{"formula": "BiAl(AsO3)(BO3)", "sg": "P21", "xc": "DD-r2SCANH with spin-orbit coupling", "calculated energy band gap [eV]": 5.43}
{"formula": "orthorhombic Ge2Si11", "sg": "Pnma", "xc": "HSE06 hybrid DFT", "calculated energy band gap [eV]": 1.26}
{"formula": "BaAg2SiS4", "sg": "I222", "xc": "DD-r2SCANH with spin-orbit coupling", "calculated energy band gap [eV]": 2.43, "experimental value": "BaAg2SiS4 (I-42m): band gap 2.32 eV (powder, diffuse reflectance)"}
{"formula": "ZnAl4As4Te", "sg": "I-4", "xc": "DD-r2SCANH with spin-orbit coupling", "calculated energy band gap [eV]": 2.25}
{"formula": "tetragonal ordered In0.5Ga0.25Al0.25P", "sg": "I-4", "xc": "HSE06 hybrid DFT", "calculated energy band gap [eV]": 2.31, "experimental value": "In0.5Ga0.25Al0.25P (alloy, F-43m): band gap 2.25 eV (disordered alloy, at direct-indirect crossover composition)"}
{"formula": "tetragonal ordered Ta4Ge0.5Si0.5Sb2N", "sg": "I422", "xc": "r2SCAN meta-GGA", "calculated energy band gap [eV]": 0.00}
{"formula": "triclinic Au2SiS3", "sg": "P-1", "xc": "r2SCAN+rVV10", "calculated energy band gap [eV]": 2.57}
{"formula": "Li4Ag5CuCd4In10S24", "sg": "P-4", "xc": "DD-r2SCANH with spin-orbit coupling", "calculated energy band gap [eV]": 1.14}
{"formula": "monoclinic Mg3AlTe4", "sg": "P2/m", "case": "start: r²SCAN", "xc": "GW (G0W0 from r2SCAN)", "calculated energy band gap [eV]": 2.96}
{"formula": "triclinic KTeOF5", "sg": "P1", "xc": "HSE06 hybrid DFT", "calculated energy band gap [eV]": 4.84}
{"formula": "tetragonal Ba2CoNi3Si4", "sg": "P-4m2", "xc": "DFT (PBEsol)", "calculated energy band gap [eV]": 0.00}
{"formula": "orthorhombic cesium tetrathiomolybdate", "sg": "Pnma", "xc": "r2SCAN+rVV10", "calculated energy band gap [eV]": 1.97}
{"formula": "CaTbScO4", "sg": "Pnma", "xc": "HSE06 hybrid DFT", "remark": "4f levels left out", "calculated energy band gap [eV]": 5.02}
{"formula": "monoclinic GdY17Ga6O36", "sg": "Cm", "xc": "HSE06 hybrid DFT", "calculated energy band gap [eV]": 5.42}
{"formula": "monoclinic Ga2Te2Se", "sg": "Cc", "xc": "r2SCAN+rVV10", "calculated energy band gap [eV]": 1.58, "experimental value": "Ga2Te2Se (defect zincblende, vacancies without long-range order, F-43m): band gap 1.27 eV (optical transmission and reflectance)"}
{"formula": "orthorhombic Cs8(N3)7(OH)", "sg": "Pmm2", "xc": "HSE06 hybrid DFT", "calculated energy band gap [eV]": 4.72}